Calculated properties

lithium zinc antimonide (space group P4/nmm), +1% biaxial strain in the (100) plane / r2SCAN (remark: doubtful) / density of electronic states g(E) within roughly 0.2 eV on either side of the Fermi level 0.045 states/eV per atom
CeO2 (space group P42/mnm) / PBE / E_form -3.31 eV per atom [experiment: CeO2 (Fm-3m): formation enthalpy -1090 kJ/mol, or -3.76 eV/atom (thermochemical measurement)]
Co2NiPt (space group Cmmm) / PBEsol / density of electronic states g(E) within roughly 0.2 eV on either side of the Fermi level 1.110 states/eV per atom / Fermi velocity averaged over the Fermi surface 3.195 10⁵ m/s / spin polarization near the Fermi level -67.41 % / maximum atom-resolved spin moment 1.690 μB
L12 FePt3 / AM05 (remark: not the ground state) / net magnetization 1.07 μ_B/atom [experiment: FePt3 (disordered, Fm-3m): saturation moment per atom 1 μB (disordered by plastic deformation, 24.9 at.% Fe)]
MoS4W, nanosheet / HSE06@PBE / calculated Eg^dir 2.266 eV
NiRu (space group P4/mmm) / LDA (remark: without LO-TO splitting) / highest phonon wavenumber at q = 0 (without LO–TO splitting) 249 cm^-1
α-BaO8P2Sn, +1.6% uniaxial strain along [001] / PBEsol (remark: doubtful) / hole conductivity effective mass (directional harmonic mean) 2.246 m_e
MoSnTe4 (space group P3m1) / rVV10 / calculated E_gap 0.00 eV
ditantalum pentoxide (space group Cmmm), -1.6% biaxial strain in the (001) plane / SCAN (remark: doubtful) / electron effective mass 0.40 m_e
GaGeTi3V3 (space group R3) / PET-OMAD-S (machine-learned potential) / G_VRH 49.69 GPa / VRH-averaged elastic modulus E 133.0 GPa / elastic stiffness constant C11 202.9 GPa / elastic stiffness constant C12 101.4 GPa / elastic stiffness constant C13 110.0 GPa / elastic stiffness constant C33 188.9 GPa
AsLiSe2 (space group P4/mmm) / PBE+D3 / atomic volume 19.6 Å^3/atom [experiment: AsLiSe2 (Cc): volume 21.74 Å³/atom (100 K, diffraction)]
rock-salt hafnium(IV) carbide (space group Fm-3m), +1.5% biaxial strain in the (110) plane / PBE / density of electronic states g(E) within roughly 0.2 eV on either side of the Fermi level 0.142 states/eV per atom / energy relative to the unstrained structure 8.537 meV per atom / average in-plane stress (tensile positive) 7.596 GPa
Cs2SnCdI6 (space group P4/m), -0.75% biaxial strain in the (100) plane / PBEsol (remark: doubtful: it includes the strain energy of another functional's geometry) / energy relative to the unstrained structure -1.283 meV per atom
AsBiRb6 (space group P4/mmm), at 6 GPa / r2SCAN+D4+SOC / electron effective mass 0.17 m_e
O2-lithium cobalt dioxide (space group P63mc) / GW (G₀W₀@PBE) / calculated E_gap 2.07 eV
Zn4SnGeSi2N8 (space group P1) / PBE / atomic volume 11.6 Å^3/atom
In4NP2Sb (space group R3m), -0.5% biaxial strain in the (0001) plane / r2SCAN / εzz (z normal to the (0001) plane) 0.315 %
GeO8Zr3 (space group R-3m) / SevenNet-0 (machine-learned potential) / bulk modulus 210 GPa
C2MoTi (space group P3m1), on the lattice of MoSiC2 / r2SCAN / calculated E_gap 0.00 eV
marcasite-type ruthenium diphosphide (space group Pnnm) / PBE / ΘD (elastic) 639.4 K
Al7Co4Cu3 (space group P3m1), +1.6% uniaxial strain along [11-20] / PBE / net magnetization 0.22 μ_B/atom
Nb2PdTe6, nanosheet, +1.5% biaxial strain in its plane / r2SCAN / average nearest-neighbor distance ⟨dNN⟩ 2.730 Å / separation of the outermost nuclei along the surface normal 4.177 Å / shortest Nb–X distance (X in the first shell) 2.830 Å / distance from niobium to the furthest atom in its first coordination sphere 2.971 Å
Li (space group Im-3m) / SevenNet-0 (machine-learned potential) / atomic volume 20.1 Å^3/atom [experiment: volume 21.05 Å³/atom (20 K, diffraction)]
AsMg3P (space group Pmm2) / LDA / wavenumber of the lowest-lying optical phonon at the Brillouin zone centre (negative if imaginary) 105.4 cm^-1